Crystal  Space group  experiment  Functional  Bulk modulus [GPa]
D019 Mn3Ge  -  bulk modulus = 65.9 GPa (hexagonal kagome, antiferromagnetic, single crystal, 300 K, resonant ultrasound spectroscopy)  DFT-r2SCAN  70
TaAlO4  No. 60  -  DFT-r2SCAN  262